rutile-type SiO2, substitutional Cr impurity at the Si site, site fraction 1/16 / v2-sregTM (remark: doubtful) / computed widest gap near the Fermi level: 1.361 eV [experiment: undoped SiO2 (P42/mnm): optical gap = 8.75 eV (single crystal, 290 K, optical absorption threshold)]
reidite (ZrSiO4) (I41/a), Br substituting for O, 1 in 16 / AM05 / computed widest gap near the Fermi level: 3.183 eV / computed gap between filled and empty levels: 0.126 eV [experiment: undoped ZrSiO4 (body-centred tetragonal, I41/amd): band gap = 6.5 eV (approximate experimental value)]
Ca4IrO6 (R-3c), Sn substituting for Ir, 1 in 4 / HSE06 hybrid DFT / computed widest gap near the Fermi level: 2.559 eV / computed gap between filled and empty levels: 1.169 eV / net spin moment of the cell: 3 μB / largest spin moment on one atom: 0.696 μB
Y2ScGaN4 (C2/m) / DD-r2SCANH / computed widest gap near the Fermi level: 1.708 eV / computed gap between filled and empty levels: 1.708 eV
ScCuSe2 (P2/m), substitutional Sb impurity at the Se site (next to 2 Cu and 3 Sc), site fraction 1/16 / HSE06 hybrid DFT / computed widest gap near the Fermi level: 0.548 eV / computed gap between filled and empty levels: 0.000 eV
InGaAl4Sb6 (Pm), substitutional Tl impurity at the In site, site fraction 1/4 / HISS / computed widest gap near the Fermi level: 1.510 eV / computed gap between filled and empty levels: 1.510 eV
ScBi2SbSe6, Cl substituting for Se (site 2 of 6) in a sheet, 1 in 24 / HSE06 hybrid DFT / computed widest gap near the Fermi level: 1.292 eV / computed gap between filled and empty levels: 0.000 eV
Cs12Pt6CP11 (P1) / DFT (PBEsol) (remark: doubtful) / computed widest gap near the Fermi level: 0.242 eV
beta-GaS (P63/mmc) / HSE06+D3(BJ) / computed widest gap near the Fermi level: 2.425 eV / computed gap between filled and empty levels: 2.425 eV [experiment: band gap = 2.5 eV]
1T-HfSe2 (P-3m1), Ru substituting for Hf, 11.1% Ru / r2SCAN+rVV10 (remark: doubtful: the moment doesn't fit the electron count, so bands are partly filled on this k-mesh) / computed widest gap near the Fermi level: 0.630 eV / computed gap between filled and empty levels: 0.000 eV [experiment: undoped HfSe2 (P-3m1): band gap = 1.1 eV]
Ba3SiO5 (I4/mcm), substitutional Se impurity at the O site (next to 1 Si), site fraction 1/20 / HSE06 hybrid DFT / computed widest gap near the Fermi level: 4.993 eV / computed gap between filled and empty levels: 4.993 eV
ScSb3S6 (P2_1/m), substitutional La impurity at the Sc site, site fraction 1/4 / HLE17 / computed widest gap near the Fermi level: 1.260 eV / computed gap between filled and empty levels: 1.260 eV
CaCu3O4 (Cmmm), substitutional S impurity at the O site, 12.5% S doping / B3LYP (remark: doubtful: a hybrid seldom loses a moment, so this one has probably kept a false state from its start) / computed widest gap near the Fermi level: 1.820 eV / computed gap between filled and empty levels: 1.820 eV / net spin moment of the cell: 0.000 μB / largest spin moment on one atom: 0.629 μB
chalcopyrite ZnSnAs2, substitutional Sc impurity at the Zn site, site fraction 1/8 / TM / computed widest gap near the Fermi level: 0.329 eV / computed gap between filled and empty levels: 0.000 eV [experiment: undoped ZnSnAs2 (I-42d): band gap = 0.73 eV]
KNaTeBr6 (P312), neutral Li in an interstitial position, 27-atom host supercell / DFT (PBEsol) / computed widest gap near the Fermi level: 2.312 eV / computed gap between filled and empty levels: 0.000 eV
wurtzite BP / HSE12 / computed widest gap near the Fermi level: 1.925 eV / computed gap between filled and empty levels: 1.925 eV [experiment: BP (adamantine, F-43m): band gap = 2.0 eV (300 K)]
Hg2Zn6SeS7 (P1), middle dopant–dopant configuration / TM / computed widest gap near the Fermi level: 1.148 eV / computed gap between filled and empty levels: 1.148 eV
Pb3O4 (P4_2/mbc) / DFT-LDA / computed widest gap near the Fermi level: 1.082 eV / computed gap between filled and empty levels: 1.082 eV [experiment: band gap = 2.25 eV (red lead)]
FrLiWO4 (I-4), neutral Li vacancy, 28-atom host supercell / TASK / computed widest gap near the Fermi level: 6.181 eV / computed gap between filled and empty levels: 0.000 eV
InAlAs2 (P3m1) / HSE06 hybrid DFT / computed widest gap near the Fermi level: 1.365 eV / computed gap between filled and empty levels: 1.365 eV
KTlTe2 (I4/mcm) / HSE06 hybrid DFT / computed widest gap near the Fermi level: 0.850 eV / computed gap between filled and empty levels: 0.850 eV
Zn2SiO4 phase II, substitutional Se impurity at the Zn site, site fraction 1/12 / HISS / computed widest gap near the Fermi level: 3.803 eV / computed gap between filled and empty levels: 3.803 eV [experiment: undoped Zn2SiO4 (willemite, R-3): band gap = 5.4 eV]
perovskite CdSnO3 / PBE0 / computed widest gap near the Fermi level: 3.333 eV / computed gap between filled and empty levels: 3.333 eV [experiment: band gap = 3.0 eV (powder)]
MgCdZn2O4 (I-42m), neutral Zn-on-Cd antisite defect, 32-atom host supercell / GW (G0W0@r2SCAN) / computed widest gap near the Fermi level: 2.465 eV / computed gap between filled and empty levels: 2.465 eV
CaGa4O7 (C2/c) / evGW@r2SCAN / computed widest gap near the Fermi level: 5.630 eV / computed gap between filled and empty levels: 5.630 eV
CuBiMo2O8 (P1) / r2SCAN meta-GGA / computed widest gap near the Fermi level: 0.968 eV / computed gap between filled and empty levels: 0.968 eV
cubic CaF2, substitutional Pd impurity at the Ca site, site fraction 1/8 / AM05 / computed widest gap near the Fermi level: 3.669 eV / computed gap between filled and empty levels: 0.847 eV [experiment: undoped CaF2 (fluorite, Fm-3m): band gap = 12.0 eV]
Nb3Ni5Sb5 (C2) / HSE06 hybrid DFT / computed widest gap near the Fermi level: 0.708 eV / computed gap between filled and empty levels: 0.708 eV
MnHfAs2O8 (I-4m2), neutral As vacancy (site 2 of 2), 36-atom host supercell / HSE06 hybrid DFT (remark: not the ground state; doubtful) / computed widest gap near the Fermi level: 1.599 eV / computed gap between filled and empty levels: 0.040 eV / net spin moment of the cell: 10 μB / largest spin moment on one atom: 4.278 μB
Cd2ZnWO6 (P2_1/c), substitutional Sb impurity at the Zn site, site fraction 1/4 / r2SCAN+D3(BJ)-ATM / computed widest gap near the Fermi level: 0.868 eV / computed gap between filled and empty levels: 0.000 eV
Mg2BeCdS4 (R3m), substitutional Mn impurity at the Cd site (site 1 of 2), site fraction 1/6 / HSE06 hybrid DFT / computed widest gap near the Fermi level: 3.047 eV / computed gap between filled and empty levels: 3.047 eV / net spin moment of the cell: 5 μB / largest spin moment on one atom: 4.427 μB
MnAs2F12, neutral F vacancy (site 2 of 6) in a sheet, 45-atom host supercell / HISS / computed widest gap near the Fermi level: 3.204 eV / computed gap between filled and empty levels: 0.805 eV / net spin moment of the cell: 14 μB / largest spin moment on one atom: 4.407 μB